Computed values

Formula & Symmetry & Case & Functional & Remark & Result & experiment \\
\hline
Al$_4$Si$_2$SeS & No. 121 & - & PBE0 & - & calculated energy band gap 1.84 eV & - \\
calcium bismuth oxide Ca$_7$Bi$_3$O$_2$ & No. 139 & (001) in-plane biaxial strain of +1.6% & PBEsol & - & cell volume per atom 24.7 A^3/atom & - \\
indium gallium aluminum antimonide In$_3$GaAl$_3$Sb$_7$ & No. 160 & - & r2SCAN & doubtful: the gap is so narrow that the bands may be inverted & average electron effective mass 0.05 m₀ & - \\
MgScIr$_4$ intermetallic & No. 216 & - & AM05+U & - & cell volume per atom 16.2 A^3/atom & - \\
V$_3$In intermetallic & No. 194 & - & LDA & doubtful: the average over energy may be far from the value at the Fermi level itself, and can even change the other way & D(E) averaged from about 0.2 eV below to about 0.2 eV above E$_F$ 1.452 states/eV per atom & - \\
CoCu$_4$Al$_7$ intermetallic & No. 35 & P = 16 GPa & BLYP & - & D(E) averaged from about 0.4 eV below to about 0.4 eV above E$_F$ 0.371 states/eV per atom & - \\
CuW$_8$ intermetallic & No. 139 & - & MACE-MPA-0 (machine-learned potential) & - & cell volume per atom 15.7 A^3/atom & - \\
chalcopyrite silver gallium diselenide & - & - & r²SCAN50 & - & calculated minimum direct energy gap 3.885 eV; median optical transition energy 8.486 eV & band gap = 1.8 eV (chalcopyrite, 298 K, direct) \\
rubidium sodium tantalum oxide Rb$_2$NaTa$_3$O$_9$ & No. 164 & - & MACE-MPA-0 (machine-learned potential) & without LO-TO splitting & ω$_{max}$(Γ) 869 cm-1 & - \\
CeZnMg & P63/mmc & - & SevenNet-l3i5 (machine-learned potential) & - & cell volume per atom 22.8 A^3/atom & - \\
cubic sodium metaniobate & - & - & G0W0+BSE & - & E$_b$^exc of the direct-exciton ground state 0.299 eV; excitation energy of the lowest-lying bright excitonic state 3.363 eV; real part of the complex refractive index at 589 nm with excitonic effects 2.563 & - \\
titanium tin platinum sulfide TiSn$_2$Pt$_2$S$_{10}$ & No. 156 & - & mBEEF & - & directionally averaged hole effective mass (harmonic mean) 1.968 m₀ & - \\
C$_9$H$_3$Cl$_2$NO$_2$S & No. 15 & P = 3 GPa & r²SCAN+D3(BJ) & - & average electron effective mass 2.98 m₀ & - \\
HfPo & Fm-3m & - & r²SCAN+SOC & - & cell volume per atom 27.1 A^3/atom & HfPo (P63/mmc): volume = 23.95 Å³/atom (diffraction) \\
PbSnS2 & Amm2 & +2% biaxial strain in the (001) plane & r²SCAN+rVV10 & - & maximum distance from Sn to its first-shell neighbors 2.517 Å; lattice strain perpendicular to the (001) planes -0.849 % & - \\
iron indium sulfide Fe$_2$InS$_2$ & No. 139 & - & SCAN & doubtful: it includes the strain energy of another functional's geometry & ΔE$_f$ -0.24 eV/atom & - \\